Computed values

## GaCl2 in Pnna
GGA-PBEsol results
a: 7.080 Å
unit cell dimension b: 9.462 Å
c-axis length: 9.495 Å
ρ: 2.937 g/cm^3
⟨d_NN⟩: 2.332 Å
experiment: a = 7.223, b = 9.721, c = 9.542 Å (diffraction, on the paper's own axes), density 2.7 g/cm³

## ordered Cd0.25Zn0.75S in P3m1, -2.4% [1-100] uniaxial strain
GGA-PBEsol results
a: 3.796 Å
c-axis length: 12.80 Å
ρ: 4.465 g/cm^3
⟨d_NN⟩: 2.334 Å
minimum distance from S to its nearest neighbors: 2.304 Å
largest S–ligand distance in the first coordination shell: 2.500 Å

## Bi2AsS3 in P-3m1, P = 1 GPa
DFT-LDA results
a: 4.254 Å
c-axis length: 8.223 Å
ρ: 7.588 g/cm^3
⟨d_NN⟩: 2.788 Å
average nearest-neighbor distance at the 6-coordinate As site: 2.736 Å

## MgZn3O4 in P3m1, -0.8% biaxial strain in the (0001) plane
r²SCAN results
a: 3.225 Å
c-axis length: 10.45 Å
ρ: 5.017 g/cm^3
⟨d_NN⟩: 1.967 Å
minimum distance from Zn to its nearest neighbors: 1.968 Å
largest Zn–ligand distance in the first coordination shell: 1.982 Å

## GaAl2N3 in Immm, -2% biaxial strain in the (001) plane
GGA-PBE results
a: 2.869 Å
unit cell dimension b: 4.057 Å
c-axis length: 8.855 Å
ρ: 5.339 g/cm^3
⟨d_NN⟩: 2.019 Å
minimum distance from Ga to its nearest neighbors: 2.028 Å

## AlB7N6P2 in Cm
PBE+D3(BJ) results
a: 26.75 Å
unit cell dimension b: 2.724 Å
c-axis length: 4.781 Å
ρ: 2.382 g/cm^3
⟨d_NN⟩: 1.534 Å
lattice angle β of the conventional cell: 95.62 °

## ordered Ge2.5Si1.5C in R3m, under biaxial strain of +3% in the (0001) plane
GGA-PBEsol results
a: 3.732 Å
c-axis length: 44.99 Å
ρ: 4.327 g/cm^3
⟨d_NN⟩: 2.180 Å
minimum distance from Si to its nearest neighbors: 2.210 Å
largest Si–ligand distance in the first coordination shell: 2.398 Å

## GdZnTl in P63/mmc, under biaxial strain of +1.6% in the (0001) plane
GGA-PBEsol results
a: 4.753 Å
c-axis length: 7.027 Å
ρ: 10.32 g/cm^3
⟨d_NN⟩: 2.915 Å
minimum distance from Tl to its nearest neighbors: 2.744 Å
largest Tl–ligand distance in the first coordination shell: 2.744 Å

## ordered Mg0.5Zn0.5SnO3 in R3
GGA-PBEsol results
a: 5.290 Å
c-axis length: 14.09 Å
ρ: 6.172 g/cm^3
⟨d_NN⟩: 2.035 Å

## ordered Sr0.5Ca0.5SnO3 in Imm2
DFT-LDA results
a: 5.636 Å
unit cell dimension b: 7.910 Å
c-axis length: 5.646 Å
ρ: 6.085 g/cm^3
⟨d_NN⟩: 2.109 Å

## NaCuB2Te4 in I422
GGA-PBEsol results
a: 7.556 Å
c-axis length: 5.987 Å
ρ: 6.010 g/cm^3
⟨d_NN⟩: 2.459 Å
minimum distance from Te to its nearest neighbors: 2.280 Å
largest Te–ligand distance in the first coordination shell: 2.280 Å

## ordered SnW0.5Mo0.5S4 in Pmm2, +1.5% [100] uniaxial strain
PBE+D3(BJ) results
a: 3.417 Å
unit cell dimension b: 10.61 Å
c-axis length: 6.531 Å
ρ: 5.427 g/cm^3
⟨d_NN⟩: 2.436 Å
minimum distance from Mo to its nearest neighbors: 2.354 Å

## ordered Mg0.5Zn0.5O in R3m
r²SCAN results
a: 3.225 Å
c-axis length: 31.50 Å
ρ: 4.272 g/cm^3
⟨d_NN⟩: 1.969 Å

## MnNiTi2O6 in R3
PBE+U results
a: 5.133 Å
c-axis length: 14.18 Å

## BaAlSiH in P3m1
GGA-PBEsol results
a: 4.299 Å
c-axis length: 5.072 Å
ρ: 3.956 g/cm^3
⟨d_NN⟩: 2.140 Å
minimum distance from H to its nearest neighbors: 1.747 Å
largest H–ligand distance in the first coordination shell: 1.747 Å
experiment: a = 4.309 Å (powder)

## Pt3NiGe2Si2 in Pm, under biaxial strain of -4.5% in the (001) plane
GGA-PBEsol results
a: 5.325 Å
unit cell dimension b: 3.394 Å
c-axis length: 6.273 Å
ρ: 12.38 g/cm^3
⟨d_NN⟩: 2.399 Å
minimum distance from Pt to its nearest neighbors: 2.387 Å

## ScCdInO4 in R3m
DFT-LDA results
a: 3.424 Å
c-axis length: 27.55 Å
ρ: 5.987 g/cm^3
⟨d_NN⟩: 2.088 Å

## Cr2MoO6 in Aea2
PBE+U results
a: 5.392 Å
unit cell dimension b: 15.57 Å
c-axis length: 5.421 Å

## B20 CrSi, +0.5% [111] uniaxial strain
GGA-PBEsol results
a: 4.551 Å
ρ: 5.642 g/cm^3
⟨d_NN⟩: 2.287 Å
minimum distance from Si to its nearest neighbors: 2.285 Å
largest Si–ligand distance in the first coordination shell: 2.820 Å
mean lateral strain ε_lat: -0.124 %
experiment: unstrained CrSi (B20 (FeSi type), P213): a = 4.629 Å (X-ray diffraction); unstrained CrSi (cubic, P213): density 5.43 g/cm³ (theoretical density)

## InAlNSb in Pm
PBE+D3(BJ) results
a: 5.696 Å
unit cell dimension b: 3.207 Å
c-axis length: 8.678 Å
ρ: 5.818 g/cm^3
⟨d_NN⟩: 2.199 Å
lattice angle β of the conventional cell: 91.95 °

## NaScBi2Sb2 in Amm2
GGA-PBE results
a: 4.326 Å
unit cell dimension b: 4.620 Å
c-axis length: 16.96 Å
ρ: 7.147 g/cm^3
⟨d_NN⟩: 3.150 Å
minimum distance from Bi to its nearest neighbors: 3.043 Å

## Zr3CN2 in C2/m, C2/m ordering, 44% unlike pairs
r²SCAN results
a: 17.00 Å
unit cell dimension b: 3.275 Å
c-axis length: 5.678 Å
ρ: 6.991 g/cm^3
⟨d_NN⟩: 2.299 Å
lattice angle β of the conventional cell: 109.5 °

## HfTi2TaSi4 in Pmmm, P = 16 GPa
r²SCAN results
a: 3.556 Å
unit cell dimension b: 4.270 Å
c-axis length: 7.439 Å
ρ: 8.344 g/cm^3
⟨d_NN⟩: 2.546 Å
minimum distance from Si to its nearest neighbors: 2.513 Å

## AgZnCrF6 in P42nm
PBE+U results
a: 5.029 Å
c-axis length: 9.725 Å